ordered Hf0.5Ti0.5B (P4/mmm), on the lattice of HfTiC2
functional: DFT (r2SCAN)
calculated energy gap: 0.00 eV

ZnO (F-43m), +1% biaxial strain in the (001) plane
functional: DFT (r2SCAN)
calculated energy gap: 1.07 eV
observed: unstrained ZnO (zinc blende, F-43m): band gap = 3.27 eV

Hf3MoN4 (P-6m2), on the lattice of Hf3ZrN4
functional: DFT (PBEsol)
DOS within ~0.2 eV of E_F: 0.581 states/eV per atom

c-BAs
functional: GFN1-xTB (tight binding)
harmonic mean of the directional hole effective masses: 0.204 mₑ

VNb (Pm-3m)
functional: DFT (PBEsol)
DOS within ~0.2 eV of E_F: 1.784 states/eV per atom
Fermi velocity averaged over the Fermi surface: 4.198 10⁵ m/s

fluorite-type GeO2
functional: MACE-MPA-0 (machine-learned potential)
atomic volume: 9.3 Å3/atom
observed: GeO2 (P42/mnm): volume = 9.22 Å³/atom (diffraction)

NbIr2Al (P4/mmm)
functional: PET-OMAD-S (machine-learned potential)
C44: 137.7 GPa
ν (Hill average): 0.291
polycrystalline longitudinal elastic wave velocity v_l: 5.232 km/s
transverse sound velocity v_t of the polycrystalline aggregate: 2.840 km/s
Debye temperature from elastic constants: 387.0 K

LaAuSb2 (P4/nmm)
functional: revTPSS
remark: doubtful: the k-mesh, or the interpolation on it, may be too coarse
DOS within ~0.2 eV of E_F: 0.284 states/eV per atom

PtCuAl (P3m1)
functional: DFT (PBEsol)
product of resistivity and electron mean free path, averaged over directions: 8.056 10⁻¹⁶ Ω m²
ab-plane ρ × λ: 8.292 10⁻¹⁶ Ω m²
ρλ product along [001]: 7.622 10⁻¹⁶ Ω m²
ν (Hill average): 0.344
polycrystalline longitudinal elastic wave velocity v_l: 4.662 km/s
transverse sound velocity v_t of the polycrystalline aggregate: 2.272 km/s

CsBiSe2 (R-3m)
functional: DFT (PBEsol)
atomic volume: 33.1 Å3/atom

Li2CuSb (F-43m)
functional: DFT (PBEsol)
atomic volume: 15.2 Å3/atom

ZrHfCN (P4/mmm)
functional: DFT (r2SCAN)
Debye temperature from elastic constants: 631.2 K